The (010) surface of Al2Cu [Cmcm] (17.5 Å film) was studied in GGA-PBEsol, where its mean nearest-neighbour distance equals 2.637 Å, its film thickness measured between the outermost atomic centers equals 15.98 Å and its shortest interatomic distance equals 2.526 Å.

Within GGA-PBEsol, TiNb2MnP2 [Pmn2_1] is found to have a D_calc of 7.045 g/cm³, a mean nearest-neighbour distance of 2.427 Å, an a-axis lattice constant of 3.431 Å, a cell parameter along the b axis of 6.358 Å, a lattice constant c of 7.577 Å and a mean interatomic distance between titanium and its 6 nearest neighbouring atoms of 2.478 Å.

Sc3Ga5BAl3N12 [P31m] was studied in optB86b-vdW (remark: doubtful: it includes the strain energy of another functional's geometry), where its ΔH_mix relative to ScGa2AlN4 (P3m1) and ScB2AlN4 (P3m1) equals -4.471 meV/atom.

A film, in (10-10) orientation, of titanium monosulfide (approximately 8 Å thick) was studied in revPBE, where its D(E) averaged from about 0.2 eV below to about 0.2 eV above EF equals 1.175 states/eV per atom.

A two-dimensional (2D) nanosheet of HfSnSe4 [P2/m] (2-layer) was studied in r2SCAN+D3(BJ), where its cleaving energy equals 0.31 J m⁻².

Within GGA-PBEsol, strontium titanate [P4/mmm] (at a (001) biaxial strain of +1%) is found to have a computed widest band gap in the vicinity of the Fermi level of 1.792 eV and a computed energy separation between the highest filled and lowest empty states of 1.792 eV. In experiments on unstrained SrTiO3 (perovskite), the band gap is 3.2 eV (indirect, approximate).

Within r²SCAN, the (111) surface of Te [Pm-3m] (14.5 Å film) is found to have a vacuum work function of 4.80 eV. Experimentally, Te (P3121) has a work function of 4.95 eV.

Mo3VS8 [Imm2] was studied in DFT-LDA (remark: doubtful), where its D(E) averaged from about 0.4 eV below to about 0.4 eV above EF equals 0.242 states/eV per atom.

Within r²SCAN, the Pb3Cd2Se5(010) surface [C2/m] (d_slab = 9.0 Å) is found to have a surface energy of 0.27 J m⁻².

Within GGA-PBE, Cs2TlInF6 [Fm-3m] (remark: doubtful: it includes the strain energy of another functional's geometry) is found to have an enthalpy of formation of -2.49 eV atom⁻¹.

wolframite-type manganese molybdate [P2/c] was studied in GGA-PBE (remark: not the ground state), where its net magnetic moment μ equals 0.83 μB per atom.

Within r2SCAN+D4, a neutral V_Al center (site 2 of 2) in ordered In0.6Al0.4P0.4As0.6 [Cm] (30-atom supercell, referenced to the pure elements) (remark: doubtful: it includes the strain energy of another functional's geometry) is found to have a formation energy E_f of 4.66 eV.

Within r2SCAN+D3(BJ), HfTi2VO8 [Pm] is found to have a largest local magnetic moment (spin contribution) of 0.782 μB.

A neutral V_O center (site 2 of 6) in La3YO6 [P3m1] (30-atom supercell, referenced to the pure elements) was studied in GGA-PBE, where its formation energy E_f equals 6.16 eV.

A neutral V_Ru center in fcc ruthenium (27-atom supercell, referenced to the pure elements) was studied in DFT-LDA, where its formation energy E_f equals 2.83 eV.

Within PET-OMat-S (machine-learned potential), the pyrite-type palladium diselenide(111) surface (d_slab = 3.6 Å) is found to have a surface energy of 0.57 J m⁻².

Within PBE+D3(BJ), NbSe2 [P63/mmc] is found to have a volume of 20.5 Å^3/atom. Experiment gives NbSe2 (P-6m2) a volume of 22.24 Å³/atom (diffraction).

Within r2SCAN+SOC, a film, in (10-10) orientation, of CaLi2 (roughly 11 Å in thickness, outermost Ca sites occupied by Y) is found to have a vacuum work function of 3.05 eV.

An In_Si center (site 2 of 3) in wollastonite (calcium metasilicate) [P-1] (1 of 6 replaced) was studied in GGA-PBEsol, where its a-axis lattice constant equals 7.193 Å, its cell parameter along the b axis equals 7.408 Å, its lattice constant c equals 8.091 Å, its mean distance between the dopant and its 4 nearest neighbours equals 2.014 Å and its change in cell volume per atom equals 4.967 %.

Within GGA-PBEsol, a two-dimensional (2D) nanosheet of TaMoS4 is found to have a D(E) averaged from about 0.4 eV below to about 0.4 eV above EF of 0.430 states/eV per atom and a Γ-point frequency of the computational cell's topmost phonon branch of 410.3 cm-1.

Within PBE+D3(BJ), a neutral Vac_S center (site 1 of 2) in VSeS [P-6m2] (36 atoms per supercell) is found to have a D(E) averaged from about 0.4 eV below to about 0.4 eV above EF of 0.538 states/eV per atom, a spin polarisation near the Fermi level of -14.77 %, a net spin magnetization integrated over the cell of 8.246 μB and a largest local magnetic moment (spin contribution) of 0.700 μB.

Ba2AgAuBi2 [P-6m2] was studied in DFT-LDA, where its a-axis lattice constant equals 4.852 Å and its lattice constant c equals 9.026 Å.

Within GGA-PBEsol, ordered Sn0.5Ge1.5SiN4 [Pm] is found to have an a-axis lattice constant of 7.908 Å, a cell parameter along the b axis of 3.073 Å and a lattice constant c of 8.036 Å.

TiGeSi2N4O2 [P1] was studied in GGA-PBEsol (remark: doubtful), where its electron band mass equals 1.39 m₀.